Calculated properties

[r²SCAN+rVV10] Pt12AlSn11Te12 (space group P1): shear modulus of elasticity = 54 GPa, elastic modulus (E) = 140 GPa
[r²SCAN+rVV10] rhombohedral Sc4Nb20S41 (space group R3m, rhombohedral): exfoliation energy = 16.4 meV/Å²
[r²SCAN+rVV10] LiVSi2N4 (space group P63/mmc): formation energy from the elements = -1.1 eV atom⁻¹
[r2SCAN] trigonal YCrTeO6 (space group P-31c, trigonal): density ρ = 5.49 g/cm³, energy above the convex hull of competing phases = -15 meV per atom, cohesive energy (E_coh) = 5.34 eV atom⁻¹
[r2SCAN] tetragonal Ta4MnSi3(103) (space group I4/mcm, tetragonal): specific surface energy = 2.8 J/m2
[r2SCAN] tetragonal FePd3(103) (space group P4/mmm, tetragonal): specific surface energy = 1.7 J/m2
[r2SCAN] orthorhombic Hf2Ni3 (space group Cmcm, orthorhombic), interstitial N atom (N_{i}) (remark: in a cell of 20 atoms): binding energy of a single interstitial N atom = 2.30 eV, volume occupied by a single inserted N atom = 4.0 Å³
[HSE06] tetragonal Ta4VO5(AsO4)5 (space group P4/n, tetragonal): calculated Eg^SOC = 3.55 eV
[r²SCAN+rVV10] monoclinic Ag2HgGeTe2Se2 (space group C2, monoclinic): density ρ = 6.61 g/cm³, energy above the convex hull of competing phases = 32 meV per atom, cohesive energy (E_coh) = 2.85 eV atom⁻¹
[HSE06] hexagonal Sr10(AsO4)6(O2) (space group P-6, hexagonal): calculated min. direct gap = 3.99 eV, calculated Eg^SOC = 3.98 eV
[the study of a defect (r²SCAN, along one configuration coordinate)] tetragonal CuMg4Zn4Be6AlTe16 (space group I-4, tetragonal), Li substituting for Be (LiBe): acceptor-related photoluminescence bandwidth (room temperature) = 0.19 eV
[r²SCAN+rVV10] orthorhombic Sr2HfSe4 (space group Pbam, orthorhombic): shear modulus of elasticity = 27 GPa, elastic modulus (E) = 70 GPa
[HSE06] monoclinic germanium monoarsenide (space group C2/m, monoclinic): calculated min. direct gap = 1.94 eV, calculated Eg^SOC = 1.79 eV; vs experiment: band gap 0.8 eV (monoclinic layered, single crystal, 77 K, scanning tunnelling spectroscopy)
[the study of a defect in DD-RSH-CAM (with r²SCAN+rVV10's lattice and size correction)] Ca5Cd3O8 (space group R-3m), interstitial H: Hi donor transition level below the CBM, calculated with DD-RSH-CAM = 0.33 eV, acceptor charge transition level (CTL) of the defect above EV in DD-RSH-CAM = 4.66 eV, depth of the deepest CTL from the closest band edge (DD-RSH-CAM functional) = 0.33 eV, ΔE_form(H_i, q = +1, EF = E_VBM) from DD-RSH-CAM with a H2(g) reservoir = -2.27 eV
[r2SCAN] hexagonal Lu2Tc3In (space group P63/mmc, hexagonal): shear modulus of elasticity = 48 GPa, elastic modulus (E) = 131 GPa
[r2SCAN] monoclinic ScTa2S4 (space group P21/m, monoclinic): net spin moment = 0.0 μB per atom
[r2SCAN] RaLa2O4 (space group Pnma): shear modulus of elasticity = 42 GPa, elastic modulus (E) = 110 GPa
[r²SCAN+rVV10] trigonal La9C48O8 (space group P-3m1, trigonal): maximum local magnetic moment = 0.40 μ_B, saturation magnetisation μ_0M_s = 0.07 T, abs(P(EF)) = 8 %
[PBEsol] LaTa2Ru3 (space group P4/mmm): K0 = 177 GPa
[r2SCAN] Mg2CoGa2 (space group I4/mmm), (001) surface: specific surface energy = 0.7 J/m2
[DD-r²SCANH with spin-orbit coupling] monoclinic V2W3O14 (space group P21/m, monoclinic): calculated E_gap = 2.9 eV
[RPBE] Y3Pd3Ga8 (space group Immm), (001) surface: hydrogen adsorption energy calculated with the RPBE functional = -0.13 eV
[r2SCAN] orthorhombic trizirconium tetranitride: density ρ = 6.29 g/cm³, energy above the convex hull of competing phases = -27 meV per atom, cohesive energy (E_coh) = 6.97 eV atom⁻¹; vs experiment: Zr3N4 (cubic (c-Zr3N4), I-43d): density 7.15 g/cm³
[r²SCAN+rVV10] monoclinic HfTi2O6 (space group C2/m, monoclinic): formation energy from the elements = -3.5 eV atom⁻¹